DFT results

CuIMgP (space group Pmm2), neutral P-site vacancy, 32-atom supercell
functional: GGA-PBEsol
density of states within about 0.4 eV of the Fermi energy: 0.250 states/eV per atom

tetragonal BFe2
functional: LDA
density of states within about 0.4 eV of the Fermi energy: 0.990 states/eV per atom
spin polarization ratio near the Fermi energy: -4.93 %
highest spin magnetic moment among all atomic sites: 1.658 Bohr magnetons
experimental value: ordered moment = 1.9 μB (tetragonal CuAl2-type, for Fe)

Zr2Ti2CrN5 (space group I4/mmm), neutral N vacancy (next to 1 Cr, 1 Ti and 4 Zr), 50-atom cell
functional: HSE
density of states within about 0.4 eV of the Fermi energy: 0.283 states/eV per atom
spin polarization ratio near the Fermi energy: 3.50 %
total spin magnetic moment of the cell: 15.18 Bohr magnetons
highest spin magnetic moment among all atomic sites: 2.990 Bohr magnetons

Hf2Si (space group I4/mcm)
functional: optB88-vdW
density of states within about 0.4 eV of the Fermi energy: 0.475 states/eV per atom

Ti15Te10Br2 (space group Cm), close pair
functional: HSE
density of states within about 0.4 eV of the Fermi energy: 0.541 states/eV per atom

CuNb5Pt4 (space group P4/mmm), neutral Pt-site vacancy (site 1 of 2), 40-atom supercell
functional: GGA-PBEsol
density of states within about 0.4 eV of the Fermi energy: 0.778 states/eV per atom

Ir9ScTi2 (space group P4/mmm), Ag dopant on an Ir site (site 1 of 4), doped with 11.1% silver
functional: LDA
density of states within about 0.4 eV of the Fermi energy: 0.793 states/eV per atom

hexagonal Si3Ti5
functional: HSE
density of states within about 0.4 eV of the Fermi energy: 0.410 states/eV per atom

W2V2S5Te3 (space group Pm)
functional: EV93
density of states within about 0.4 eV of the Fermi energy: 0.532 states/eV per atom

CGeLaSiTa2 (space group P4mm)
functional: HSE
density of states within about 0.4 eV of the Fermi energy: 0.409 states/eV per atom

Ga4Mg5Zn (space group P4/mmm)
functional: GGA-PBEsol
density of states within about 0.4 eV of the Fermi energy: 0.364 states/eV per atom

Hf3N8V3Zr2 (space group R3m), O dopant on a N site (site 5 of 8), doped with 4.17% oxygen
functional: GGA-PBEsol
remark: doubtful
density of states within about 0.4 eV of the Fermi energy: 0.488 states/eV per atom
spin polarization ratio near the Fermi energy: 5.78 %
total spin magnetic moment of the cell: 0.789 Bohr magnetons
highest spin magnetic moment among all atomic sites: 0.877 Bohr magnetons

NaBa3Ta2O9 (space group P-3m1)
functional: GGA-PBEsol
density of states within about 0.4 eV of the Fermi energy: 0.645 states/eV per atom

AgHf2Zn2 (space group P4/mbm)
functional: r²SCAN
density of states within about 0.4 eV of the Fermi energy: 0.561 states/eV per atom

Co2Si (space group Pnma), Cu substituting for Si, 1 in 8
functional: SOGGA
density of states within about 0.4 eV of the Fermi energy: 1.097 states/eV per atom
spin polarization ratio near the Fermi energy: -23.57 %
total spin magnetic moment of the cell: 8.716 Bohr magnetons
highest spin magnetic moment among all atomic sites: 0.843 Bohr magnetons

Ge3Zr5 (space group P6_3/mcm), Cr dopant on a Ge site, doped with 16.7% chromium
functional: LAK
density of states within about 0.4 eV of the Fermi energy: 0.653 states/eV per atom

S3Ti2 (space group P-31c), neutral Ti-site vacancy (site 3 of 3), 40-atom supercell
functional: HSE
density of states within about 0.4 eV of the Fermi energy: 0.360 states/eV per atom

TiPd2Au4 (space group C2/m)
functional: optB88-vdW
density of states within about 0.4 eV of the Fermi energy: 0.508 states/eV per atom

Al3NiPt2 (space group P-4m2)
functional: BEEF-vdW
density of states within about 0.4 eV of the Fermi energy: 0.500 states/eV per atom

BaAg3In4 (space group P4/mmm), Al substituting for In, 6.25% Al
functional: HSE12s
density of states within about 0.4 eV of the Fermi energy: 0.402 states/eV per atom

NbPd14Au (space group P4/mmm), neutral Au-on-Pd antisite (site 2 of 5), 32-atom cell
functional: r²SCAN
density of states within about 0.4 eV of the Fermi energy: 0.985 states/eV per atom

CrRu3 (space group Imm2), neutral Ru-on-Cr antisite, 36-atom supercell
functional: HSE
density of states within about 0.4 eV of the Fermi energy: 0.754 states/eV per atom

Ag3Al5 (space group P2/m), neutral Ag-on-Al antisite (next to 4 Ag and 8 Al), 32-atom supercell
functional: HSE
density of states within about 0.4 eV of the Fermi energy: 0.272 states/eV per atom

NbMoS3Se (space group P1), Cl substituting for Se, 1 in 6
functional: HSE06+D3(BJ)
density of states within about 0.4 eV of the Fermi energy: 0.291 states/eV per atom